Calculated properties

When Ir₃W in Pmmn, orthorhombic is calculated with r2SCAN, the bulk modulus B is 377 GPa.

We ran r2SCAN on Nb3W2SiB2 in Fmm2 and found that its bulk modulus B is 265 GPa.

When B₂C₂Ca in P4/mbm, tetragonal is calculated with r2SCAN, the bulk modulus B is 141 GPa.

We ran r2SCAN+rVV10 on F₂LiNbO₂ in P2₁/c, monoclinic and found that its bulk modulus B is 69 GPa.

When Sm3Co2Ge3 in Cmcm is calculated with r2SCAN, the bulk modulus B is 89 GPa.

We ran r2SCAN on C₅Ta₄Ti₂ in C2/m, monoclinic and found that its bulk modulus B is 261 GPa.

We ran r2SCAN on Ge₂Zr in Cmmm, orthorhombic and found that its bulk modulus B is 116 GPa.

When Bi₉Pb₈Te₉ in Imm2, orthorhombic is calculated with r2SCAN+rVV10, the bulk modulus B is 39 GPa.

When BaGa₂Nb₂O₁₂Sr₃ in P4₂/mcm, tetragonal is calculated with r2SCAN, the bulk modulus B is 177 GPa.

We ran r2SCAN on MnPtGe in P-62m and found that its bulk modulus B is 140 GPa.

In experiments on Si (Cmcm), the bulk modulus is 91 GPa (powder, synchrotron X-ray diffraction in a diamond anvil cell). When open-framework Si (Si24) is calculated with r2SCAN, the bulk modulus B is 84 GPa.

When RaBaWO5 in Pnma is calculated with r2SCAN, the bulk modulus B is 86 GPa.

When half-Heusler HfPdSn is calculated with r2SCAN, the bulk modulus B is 135 GPa.

We ran r2SCAN+U on As₂Mn₂O₇ in C2/c, monoclinic and found that its bulk modulus B is 110 GPa.

We ran r2SCAN on Ba₃O₁₈PaTa₅ in P321, trigonal and found that its bulk modulus B is 91 GPa.

When CoNaNi₂O₆ in C2/m, monoclinic is calculated with r2SCAN+U+rVV10, the bulk modulus B is 83 GPa.

We ran PBEsol on BaCuSi₂ThZn in P3m1, trigonal and found that its bulk modulus B is 74 GPa.

When B5Ir4 (C2/m) is measured, the bulk modulus is 280 GPa (powder, synchrotron XRD in diamond anvil cell). When B₅Ir₄ in P6₃/mmc, hexagonal is calculated with r2SCAN, the bulk modulus B is 280 GPa.

When V₂O₅·3H₂O in C2, monoclinic is calculated with r2SCAN+rVV10, the bulk modulus B is 41 GPa.

When α-O₅SV in P4/n, tetragonal is calculated with r2SCAN+rVV10, the bulk modulus B is 69 GPa.

We ran PBEsol on NbSb3O8 in P-1 and found that its bulk modulus B is 106 GPa.

When Cu₅Y₃ in P6̄2m, hexagonal is calculated with r2SCAN, the bulk modulus B is 66 GPa.

We ran r2SCAN on Co32IrB31 in Cm and found that its bulk modulus B is 296 GPa.

We ran r2SCAN+rVV10 on MgN₄Re₂ in Pnnm, orthorhombic and found that its bulk modulus B is 220 GPa.

When Cd₁₄GeTe₁₆ in Pmm2, orthorhombic is calculated with r2SCAN+rVV10, the bulk modulus B is 37 GPa.

When Al₁₂Ba₃Se₂₀ in Pmn2₁, orthorhombic is calculated with r2SCAN, the bulk modulus B is 29 GPa.

We ran r2SCAN on Sr2Si3O8 in P21 and found that its bulk modulus B is 65 GPa.

We ran r2SCAN on AgS₃Ta in Cmcm, orthorhombic and found that its bulk modulus B is 93 GPa.

When CoGe₄Ni₃Zr₄ in P4̄3m, cubic is calculated with r2SCAN, the bulk modulus B is 147 GPa.

We ran r2SCAN on Cs₂CuI₅Pd in P4/mmm, tetragonal and found that its bulk modulus B is 17 GPa.

When AlO₈Ti₃ in P2/m, monoclinic is calculated with r2SCAN+U, the bulk modulus B is 224 GPa.

We ran r2SCAN+rVV10 on PbZn6In8Se20 in I-4 and found that its bulk modulus B is 39 GPa.